At the PET-OMAD-S (machine-learned potential) level, CNb2Sn MAX phase shows a volume of 15.5 Å3/atom. According to PBEsol, C4NbTiW2 (Pmm2, #25) (5 GPa) has a volume of 10.4 Å3/atom. At the PBE level, VNi3N (Pm-3m) shows a volume of 10.9 Å3/atom. When GaAs (F-43m) is measured, the volume is 22.59 Å³/atom (diffraction). At the PBE level, zinc blende gallium monoarsenide shows a volume of 23.8 Å3/atom.